{"formula": "IrCuAl", "sg": "C2/m, no. 12", "case": "external pressure of 2 GPa", "xc": "PET-MAD-S 1.6 (machine-learned potential)", "V/N [Å³ per atom]": 13.1}
{"formula": "Sc₂GaAlO₆", "sg": "R3, no. 146", "xc": "PBEsol", "V/N [Å³ per atom]": 10.4}
{"formula": "GeSiO₄", "sg": "P2, no. 3", "xc": "PBE", "V/N [Å³ per atom]": 13.8}
{"formula": "Sr₂ZrHfO₆", "sg": "P4/mmm, no. 123", "case": "external pressure of 4 GPa", "xc": "PET-OMat-S (machine-learned potential)", "V/N [Å³ per atom]": 14.0}
{"formula": "Sn₂CSi₅", "sg": "Cmm2, no. 35", "case": "-0.75% uniaxial strain parallel to [010]", "xc": "r2SCAN", "V/N [Å³ per atom]": 20.3}
{"formula": "Pt₂Ni₂SiGe₃", "sg": "Pm, no. 6", "case": "(001) in-plane biaxial strain of -1%", "xc": "MACE-MPA-0 (machine-learned potential)", "V/N [Å³ per atom]": 14.8}
{"formula": "Ge₁₁C", "sg": "P3m1, no. 156", "case": "(0001) in-plane biaxial strain of +1.6%", "xc": "PBEsol", "V/N [Å³ per atom]": 21.7}
{"formula": "Ga2PAs", "sg": "Pmc21", "case": "+2.4% uniaxial strain along [010]", "xc": "MACE-MPA-0 (machine-learned potential)", "V/N [Å³ per atom]": 22.6}
{"formula": "MgZnO₂", "sg": "R3m, no. 160", "xc": "PBE", "V/N [Å³ per atom]": 12.2}
{"formula": "NbSi₃C₄", "sg": "P3m1, no. 156", "xc": "PBE", "V/N [Å³ per atom]": 11.4}
{"formula": "Hg₄SeTe₃", "sg": "P4̄m2, no. 115", "xc": "r2SCAN", "V/N [Å³ per atom]": 34.1}
{"formula": "TlTaS3", "sg": "Pnma", "xc": "MACE-MPA-0 (machine-learned potential)", "remark": "doubtful: it relaxed to a cell whose proportions differ from the given one's by over 8%", "V/N [Å³ per atom]": 24.1, "measured": "volume = 22.97 Å³/atom (diffraction)"}
{"formula": "cubic CaTiO3", "sg": "Pm-3m", "case": "at 4 GPa", "xc": "r2SCAN", "V/N [Å³ per atom]": 11.3, "measured": "CaTiO3 (Pnma) at ambient pressure: volume = 11.18 Å³/atom (298 K, diffraction)"}
{"formula": "Sn₂Si₃C₂Ge₃", "sg": "R3m, no. 160", "case": "(0001) in-plane biaxial strain of -1.2%", "xc": "SevenNet-l3i5 (machine-learned potential)", "remark": "doubtful: it relaxed to a cell whose proportions differ from the given one's by over 8%", "V/N [Å³ per atom]": 19.0}
{"formula": "LiBiS₃", "sg": "R3̄c, no. 167", "xc": "PBE", "V/N [Å³ per atom]": 23.2}
{"formula": "ZnGeNAs", "sg": "P3m1", "case": "at 5 GPa", "xc": "PBE+D3", "V/N [Å³ per atom]": 16.0}
{"formula": "Ba2AgAuBi2", "sg": "P-6m2", "xc": "LDA", "V/N [Å³ per atom]": 30.7}
{"formula": "Ca₄Ni₅As₅", "sg": "Cmcm, no. 63", "xc": "PBE", "V/N [Å³ per atom]": 18.3}
{"formula": "PbAl2SnO6", "sg": "R32", "xc": "r2SCAN", "V/N [Å³ per atom]": 10.7}
{"formula": "Zn₅SSe₃Te", "sg": "Imm2, no. 44", "case": "(001) in-plane biaxial strain of -1.6%", "xc": "Stillinger-Weber (force field)", "V/N [Å³ per atom]": 23.1}
{"formula": "Hf3GeO8", "sg": "P-43m", "xc": "CHGNet 0.3.0 (machine-learned potential)", "V/N [Å³ per atom]": 10.8}
{"formula": "GaAl₂N₃", "sg": "P3m1, no. 156", "xc": "PBE", "V/N [Å³ per atom]": 11.2}
{"formula": "NaCd", "sg": "Pmmn, no. 59", "xc": "MACE-MPA-0 (machine-learned potential)", "remark": "doubtful: it relaxed to a cell whose proportions differ from the given one's by over 8%", "V/N [Å³ per atom]": 26.5}
{"formula": "Cd₄ZnSe₅", "sg": "Imm2, no. 44", "xc": "r2SCAN", "V/N [Å³ per atom]": 27.5}